DFT results

1. lithium iodate (P63): hybrid DFT (HSE06) calculated band gap 5.10 eV; vs experiment: band gap 4.43 eV (experimental indirect gap at room temperature)
2. AuPt4Si (I4/mcm): DFT (r2SCAN) calculated band gap 0.00 eV
3. SnRhCuS4 (Imma): DFT (r2SCAN) energy of formation -0.59 eV/atom
4. GaLaGe (I41md), element: H: DFT (r2SCAN) mean binding energy of H in the voids -0.03 eV, swelling on filling with H 1.5 %, H atoms taken up per formula unit 0.5, energy above rivals once filled with H 37 meV per atom
5. Cr3Si-type trimolybdenum silicide, (221) slab: DFT (r2SCAN) surface energy 3.04 J/m2
6. 5 µm thick 3C-BP layer with a doping concentration of 1 × 10¹⁷ cm⁻³: DFT-PBEsol energy above the binaries 0.0 meV per atom
7. MgYSi (I4/mmm): DFT (r2SCAN) energy of formation -0.63 eV/atom
8. WSe2, doped with 10^20.6 cm⁻³ Nb, grown at 1100 °C with anion share 0.62: HSE06 with PBEsol spin-orbit shift acceptor level 0.139 eV
9. B solute in (001)-oriented Si (+3.5% strain) in contact with As at Δμ = −0.04 eV: DFT (r2SCAN) surface energy 0.590 J/m², clearing potential -0.881 eV, mean surface stress 2.00 N/m, distance to a phase boundary 0.76 eV, segregation energy 0.0631 eV
10. NiAs-type PtSb (P63/mmc), (10-10) slab: DFT-PBE work function 4.47 eV
11. SnTh2 (I4/mcm), (112) slab: DFT-PBE surface energy 1.12 J/m2
12. Cu7Cs2Te2Se4 (Cmm2): DFT (r2SCAN) net moment 0.00 μB/atom
13. Sn2Cu2Th (P4/nmm), (112) slab: RPBE adsorption energy of C by RPBE 2.48 eV
14. CsCl-type SrTe (Pm-3m): r2SCAN+rVV10 net moment 0.00 μB/atom
15. zirconium nitride bromide (R-3m): r2SCAN+D4 density 5.41 g/cm³, energy above competing phases -181 meV/atom
16. MgCaLi2F6 (I41/acd): DFT (r2SCAN) calculated band gap 8.20 eV
17. Ba3NaSbO6 (R-3c): DFT (r2SCAN) energy of formation -2.52 eV/atom
18. Al3InAs4 on Ge7Sn (ε = +1%) with anion-first stacking: VASP (LAK) (remark: positive if it keeps its carrier in the second material) valence band offset 0.812 eV, conduction band offset 1.22 eV
19. GaSb, doped with 10^18.5 cm⁻³ Si, grown at 520 °C with anion share 0.2: VASP (PBEsol with hybrid band edges) log10 of the holes per cm³ 18.58, acceptor level 0.0101 eV, log10 of the compensating charge per cm³ 14.78, log10 of the solubility per cm³ 19.54, supersaturation -0.327 eV
20. CuYSe2 (P3m1), interstitial hydrogen atom: the study of a defect (r2SCAN, against HSE06's band edges) defect's formation energy in mid-gap, under the growth that favours it 1.79 eV
21. BeCN2 (Pmc21): DFT (r2SCAN) energy of formation -0.58 eV/atom
22. BeCu2SiS4 (Pnma): r2SCAN+rVV10 volume 16.9 Å³/atom
23. cesium nonachlorodibismuthate (P-3m1): hybrid DFT (HSE06) calculated band gap 3.84 eV; vs experiment: Cs3Bi2Cl9 (Pnma): optical gap 3.28 eV (spectroscopic ellipsometry)
24. Ga5CdTe6 (Cm), (001) slab: DFT (r2SCAN) surface energy 0.05 J/m2